Computed values

Dy1 Pb2 Ru2 (I4/mmm) by PBEsol => formation energy from the elements 0.19 eV per atom
ordered Cd$_{0.4}$Zn$_{0.6}$Se$_{0.6}$Te$_{0.4}$ (Cm) by r2SCAN => formation energy from the elements -0.69 eV per atom
Au1 In4 Pd5 (Immm) by MACE-MPA-0 (machine-learned potential) => formation energy from the elements -0.38 eV per atom
Hf4 N4 Ti1 (I4/m) by MS2 (remark: doubtful: it includes the strain energy of another functional's geometry) => formation energy from the elements -1.67 eV per atom
Cu1 O1 Pb1 S1 (P4/nmm) by rev-vdW-DF2 => formation energy from the elements -0.49 eV per atom
BeAu2SiTe4 (I-42m) by r2SCAN => formation energy from the elements -0.08 eV per atom
rock-salt TaC by PET-MAD-S 1.6 (machine-learned potential) => formation energy from the elements -0.73 eV per atom; vs measured: formation enthalpy -143.6 kJ/mol, or -0.7442 eV/atom (298 K)
Mo3 S2 Te4 (P3m1) by r²SCAN+rVV10 => formation energy from the elements -0.32 eV per atom
Nb3 Pd2 Ti3 (R32) by PBEsol => formation energy from the elements -0.31 eV per atom
ZnAuAg3 (P1) by PET-MAD-S 1.6 (machine-learned potential) => formation energy from the elements -0.05 eV per atom
Ga1 Rh2 W1 (I4/mmm) by MACE-MPA-0 (machine-learned potential) => formation energy from the elements -0.30 eV per atom
Mg1 Pt4 Sn2 Sr1 (R-3m) by SevenNet-l3i5 (machine-learned potential) => formation energy from the elements -0.70 eV per atom
F5 Na1 (I4$_{1}$/amd) by PBEsol => formation energy from the elements -0.85 eV per atom
Be1 Cu2 Pb1 Te4 (I-4) by PBEsol => formation energy from the elements -0.10 eV per atom
Al5 As4 In1 Sb2 (P3m1) by SOGGA => formation energy from the elements -0.17 eV per atom
Al6 Fe1 Ga2 (P-62m) by WC => formation energy from the elements -0.13 eV per atom
Hf1 Pt2 S8 Sn1 (C2/m) by MS1 (remark: doubtful: it includes the strain energy of another functional's geometry) => formation energy from the elements -0.64 eV per atom
ordered Cs$_{0.5}$Rb$_{0.5}$BrCl$_{2}$ (R-3m) by PBEsol => formation energy from the elements -1.19 eV per atom
Ag1 Au1 Pt2 W2 (Imma) by r2SCAN => formation energy from the elements -0.13 eV per atom
Ge1 Pt1 Ru3 Si2 Zr2 (Amm2) by vdW-DF2 (remark: doubtful: it includes the strain energy of another functional's geometry) => formation energy from the elements -0.44 eV per atom
Co1 Ni1 Pd2 (P-6m2) by AM05 (remark: doubtful: it includes the strain energy of another functional's geometry) => formation energy from the elements 0.11 eV per atom
CrB2 (R-3m) by LDA => formation energy from the elements -0.46 eV per atom; vs measured: CrB2 (P6/mmm): formation enthalpy -119 kJ/mol (at 298 K, by solute-solvent drop calorimetry)
La2 Mn1 O4 (Fmmm) by PBEsol (remark: doubtful: it relaxed to a cell whose proportions differ from the given one's by over 8%) => formation energy from the elements -2.85 eV per atom
Ag1 Ba1 P1 Se4 (I-4) by SevenNet-0 (machine-learned potential) => formation energy from the elements -0.69 eV per atom